First-principles data

1. ordered GaAs0.5Sb0.5 (space group R3m, No. 160), uniaxially strained by +1.5% along [0001]: r2SCAN meta-GGA average volume per atom 26 A^3/atom
2. FeSi-type cobalt monosilicide, +0.5% isotropic strain within the (111) plane: GGA-PBE average volume per atom 11 A^3/atom
3. GeSc2Se2Te2 (space group Imm2, No. 44): GGA-PBEsol average volume per atom 26 A^3/atom
4. cubic perovskite cadmium titanate: GGA-PBE average volume per atom 12 A^3/atom; vs experiment: volume 10.55 Å³/atom (diffraction)
5. AuHgPbP2 (space group Cm), -3.6% uniaxial strain along [001]: GGA-PBEsol average volume per atom 22 A^3/atom
6. ordered In0.2Ga0.8As (space group R3m, No. 160): GGA-PBEsol average volume per atom 24 A^3/atom
7. hcp Zn (space group P63/mmc), at 2 GPa: PBE+D3(BJ) average volume per atom 14 A^3/atom; vs experiment: Zn (P63/mmc) at ambient pressure: volume 15.21 Å³/atom (diffraction)
8. Ge2Bi2Te5 (space group Cm), +1.5% uniaxial strain along [100]: GGA-PBEsol average volume per atom 31 A^3/atom
9. copper aluminum diselenide (space group R-3m, No. 166): PBE+D3(BJ) average volume per atom 22 A^3/atom; vs experiment: CuAlSe2 (I-42d): volume 21.54 Å³/atom (diffraction)
10. GeSi7 (space group Amm2), at 1.5 GPa: Tersoff (force field) average volume per atom 20 A^3/atom
11. perovskite potassium magnesium fluoride (space group Pm-3m, No. 221), +2% isotropic strain within the (001) plane: GGA-PBEsol average volume per atom 13 A^3/atom; vs experiment: unstrained KMgF3 (Pm-3m): volume 12.67 Å³/atom (diffraction)
12. Ga5AlN6 (space group Cm), +1.5% biaxial strain in the (100) plane: GFN1-xTB (tight binding) average volume per atom 13 A^3/atom
13. gamma-TiCu (space group P4/nmm), +1.5% uniaxial strain along [110]: r2SCAN meta-GGA average volume per atom 14 A^3/atom; vs experiment: unstrained TiCu (P4/nmm): volume 14.22 Å³/atom (diffraction)
14. KTlCl2 (space group P-3m1): GGA-PBE average volume per atom 33 A^3/atom
15. ordered CoGe0.125Si0.875 (space group R3, No. 146): MACE-MPA-0 (machine-learned potential) average volume per atom 11 A^3/atom
16. NaLi5Bi2 (space group P3m1): r2SCAN meta-GGA average volume per atom 23 A^3/atom
17. Ga3Ni2 (space group P-3m1, No. 164): GGA-PBE average volume per atom 14 A^3/atom; vs experiment: volume 13.89 Å³/atom (diffraction)
18. MnZn7As4 (space group P-42m, No. 111), under an applied pressure of 1 GPa: MACE-MPA-0 (machine-learned potential) average volume per atom 20 A^3/atom
19. Ga2HfCo2 (space group I4/mmm, No. 139), uniaxially strained by +1% along [001]: GGA-PBEsol average volume per atom 14 A^3/atom
20. BiAgCs2IBr5 (space group I4mm, No. 107): GGA-PBE average volume per atom 40 A^3/atom
21. InZn (space group Pm-3m, No. 221): PET-MAD-S 1.6 (machine-learned potential) average volume per atom 20 A^3/atom
22. Hf3MoN2 (space group Amm2): GGA-PBEsol average volume per atom 14 A^3/atom
23. cadmium metaarsenate (space group P-31m, No. 162): MACE-MPA-0 (machine-learned potential) average volume per atom 12 A^3/atom; vs experiment: volume 10.91 Å³/atom (293 K, diffraction)
24. chalcopyrite copper gallium telluride: PBE+D3(BJ) average volume per atom 27 A^3/atom